DFT results

r2SCAN run on La₄SiN₂ (space group Cmcm, orthorhombic) finished: bulk modulus = 77 GPa
r2SCAN run on SrCaBiCmO₆ (space group P1̄, triclinic) finished: electrons per atom (filled shells, Bi 6s) = 1.0, band centre from the valence band top (filled shells, Bi 6s) = -9.22 eV, electrons per atom (filled shells, Bi 6p) = 1.1, band centre from the valence band top (filled shells, Bi 6p) = -4.63 eV, electrons per atom (filled shells, Cm 6d) = 1.3, band centre from the valence band top (filled shells, Cm 6d) = -3.18 eV
r2SCAN run on V₂W₂Mo₃ (space group C2/m, monoclinic) finished: nearest neighbours (W–Mo) = 2.66 Å, nearest neighbours (Mo–Mo) = 2.68 Å, nearest neighbours (V–Mo) = 2.68 Å
HSE06 run on β-LAH finished: calculated least direct gap = 5.03 eV, calculated band gap with spin-orbit coupling = 5.03 eV
HSE06 run on Na₂SrUF₈ (space group I4̄m2, tetragonal) finished: sizes of the largest moments within atomic spheres (U) = 1.71 μB
r2SCAN run on SrMg₅Si₃ (space group Cmcm, orthorhombic) finished: reflectance (450 nm) = 56 %, reflectance (550 nm) = 56 %, reflectance (633 nm) = 53 %, reflectance (650 nm) = 52 %
r2SCAN run on Cs2Pb(TeO3)2 (space group R-3m) finished: mean Bader basin volume (Cs) = 34.0 Å³, mean Bader basin volume (Pb) = 22.1 Å³, mean Bader basin volume (Te) = 22.0 Å³, mean Bader basin volume (O) = 18.4 Å³
r2SCAN run on quadruple perovskite PrCu₃Ru₄O₁₂ finished: nearest neighbours (Cu–O) = 1.93 Å, nearest neighbours (Ru–O) = 2.00 Å, nearest neighbours (Pr–O) = 2.63 Å
r²SCAN+rVV10 run on Tl₂Pb₃ZrSe₆ (space group C2/m, monoclinic) finished: electrons per atom (filled shells, Tl 6s) = 1.9, band centre from the valence band top (filled shells, Tl 6s) = -4.67 eV, electrons per atom (filled shells, Tl 6p) = 1.1, electrons per atom (filled shells, Pb 6s) = 1.9, band centre from the valence band top (filled shells, Pb 6s) = -7.76 eV, electrons per atom (filled shells, Pb 6p) = 1.6
r²SCAN+rVV10 run on NaCu₂SbCl₆ (space group R3̄, rhombohedral) finished: calculated least direct gap = 2.26 eV, calculated band gap with spin-orbit coupling = 2.02 eV
r2SCAN run on Li₂DyNpO₆ (space group R3̄, rhombohedral) finished: volume = 12.5 Å³ per atom
r2SCAN run on Li₈TaO₆ (space group P1̄, triclinic) finished: elastic constant (C11) = 195 GPa, elastic constant (C12) = 68.7 GPa, elastic constant (C13) = 55.1 GPa, elastic constant (C22) = 183 GPa, elastic constant (C23) = 68.9 GPa, elastic constant (C33) = 197 GPa
r²SCAN shifted to the HSE06 gap run on CsLuF₄ (space group Cmcm, orthorhombic) finished: onset of direct absorption at 1 per μm = 8.41 eV, calculated onset above band gap = 0.23 eV, onset of direct absorption at 10 per μm = 10.34 eV, direct absorption at 589 nm = 0.00 per μm, efficiency of an ideal solar cell 0.5 μm thick by direct absorption = 0.0 %
r2SCAN run on ZrPtAuZn (space group F4̄3m, cubic) finished: states at the Fermi level per eV per atom of its element (Zr 4d) = 1.02, states at the Fermi level per eV per atom of its element (Pt 5d) = 0.28, states at the Fermi level per eV per atom of its element (Au 5d) = 0.13, states at the Fermi level per eV per atom of its element (Zn 3d) = 0.006
r2SCAN run on NaPm(SO₄)₂ (space group P2₁/m, monoclinic) finished: electron density of states mass = 6.9 m_e, effective density of conduction states at 300 K = 4.6e+20 per cm³, distance to the next conduction band = 0.00 eV, hole mass = 6.1 m_e, hole density of states mass = 9.6 m_e, effective density of valence states at 300 K = 7.4e+20 per cm³
r2SCAN run on SrPdZnSn₂ (space group P4/nmm, tetragonal) finished: interband ε2 (3 eV) = 12, interband ε2 (5 eV) = 6.2
r2SCAN run on strontium zinc oxysulfide (space group Pca2₁, orthorhombic) finished: calculated least direct gap = 2.63 eV
HSE06 run on Gd3SiI3 (space group I4132) finished: calculated band gap = 0.00 eV
r²SCAN+rVV10 run on NaCmTe₂ (space group R3̄m, rhombohedral) finished: electron effective mass = 0.54 electron masses
r²SCAN+rVV10 run on CsS₃ (space group P1̄, triclinic) finished: electron density of states mass = 2.8 m_e, effective density of conduction states at 300 K = 1.2e+20 per cm³, distance to the next conduction band = 0.08 eV, hole mass = 2.8 m_e, hole density of states mass = 3.8 m_e, effective density of valence states at 300 K = 1.9e+20 per cm³
r2SCAN run on Y₈Pd₂Cu (space group C2/m, monoclinic) finished: formation energy = -0.33 eV per atom
r²SCAN+rVV10 run on caesium thiocyanate (space group Pnma, orthorhombic) finished: bulk modulus = 16 GPa; vs measured: bulk modulus 13.2 GPa (adiabatic)
r2SCAN run on YMnAl₅ (space group P4/mmm, tetragonal) finished: magnetic moment = 0.00 μB per atom
r2SCAN run on La₂TaPt₃Si₄ (space group P4̄m2, tetragonal) finished: resistivity times mean free path along worst axis = 72.6 ×10⁻¹⁶ Ω m²